DFT results

Calculations on triclinic LuAlBr₂Cl₄ (space group P1) with PET-OMat-S+D3(BJ) (machine-learned potential) yield an average volume per atom of 26.8 Å^3/atom.
Calculations on tetragonal AgPd (space group P4/nmm) ((2+2) SL) with SG4 yield an average volume per atom of 15.5 Å^3/atom.
With N12, we obtain for rhombohedral Zn₂HfTiO₆ (space group R3) an average volume per atom of 10.7 Å^3/atom.
Calculations on trigonal Si₃Ge₂Sn (space group P3m1) (under uniaxial strain of -2.4% in the [0001] direction) with r²SCAN yield an average volume per atom of 22.8 Å^3/atom.
With GGA-PBEsol, we obtain for BaP2 (space group I41/amd) an average volume per atom of 23.9 Å^3/atom.
With GGA-PBEsol, we obtain for orthorhombic Ag₂CdHfS₂Te₂ (space group Fmm2) an average volume per atom of 27.5 Å^3/atom.
Calculations on monoclinic AuGaSeS (space group C2) with GGA-PBEsol yield an average volume per atom of 24.4 Å^3/atom.
Calculations on tetragonal Ag₂CuAsO₄ (space group I4̄) with MACE-MPA-0 (machine-learned potential) yield an average volume per atom of 14.7 Å^3/atom.
Calculations on cubic Hf₃In (space group Pm3̄n) (under 6 GPa) with HSEsol+SOC yield an average volume per atom of 20.3 Å^3/atom.
With GGA-PBEsol, we obtain for SiGe4C (space group I-4m2) (at 3 GPa) an average volume per atom of 17.8 Å^3/atom.
Calculations on double perovskite Ba₂MgMoO₆ with MS0 yield an average volume per atom of 13.3 Å^3/atom.
Calculations on LuTi2Al4 (space group I4/mmm) with GGA-PBEsol yield an average volume per atom of 17.6 Å^3/atom.
In the lab, AgInTe2 (I-42d) at ambient pressure shows a volume of 33.02 Å³/atom (diffraction). With r²SCAN, we obtain for AgInTe2 (space group I-42d) (at 0.5 GPa) an average volume per atom of 33.7 Å^3/atom.
With PBEsol+D3(BJ), we obtain for Na2AgCl3 (space group Immm) (+1% biaxial strain in the (001) plane) an average volume per atom of 20.4 Å^3/atom.
With LDA, we obtain for tetragonal AgPN₂ (space group I4̄2d) an average volume per atom of 10.7 Å^3/atom.
Calculations on orthorhombic RuCu₃ (space group Cmmm) with BEEF-vdW yield an average volume per atom of 12.8 Å^3/atom.
With r²SCAN, we obtain for triclinic HfScAu₈Zn₂ (space group P1̄) an average volume per atom of 17.5 Å^3/atom.
Calculations on cubic InPd (space group Pm3̄m) with r²SCAN yield an average volume per atom of 17.5 Å^3/atom.
With PET-OMat-S (machine-learned potential), we obtain for SrMn2P2 (space group P-3m1) an average volume per atom of 18.2 Å^3/atom.
Calculations on tetragonal LiBa₄CuC₂O₁₀ (space group I4̄2m) (under uniaxial strain of +1.5% in the [100] direction) with PET-OMAD-S+D3(BJ) (machine-learned potential) yield an average volume per atom of 13.6 Å^3/atom.
With r²SCAN, we obtain for rhombohedral Mg₂Hg₅Se₂Te₅ (space group R3m) an average volume per atom of 33.0 Å^3/atom.
Calculations on rhombohedral GdScO₂ (space group R3̄m) (under 8 GPa) with SCAN+rVV10 yield an average volume per atom of 16.1 Å^3/atom.
As measured, InNbO4 (P2/c) has a volume of 11.96 Å³/atom (diffraction). With LDA, we obtain for InNbO4 (space group P2/c) an average volume per atom of 11.6 Å^3/atom.
In the lab, Bi2S3 (Pnma) shows a volume of 25.35 Å³/atom (diffraction). With r2SCAN+D4, we obtain for rhombohedral bismuth(III) sulfide (space group R3̄c) an average volume per atom of 27.5 Å^3/atom.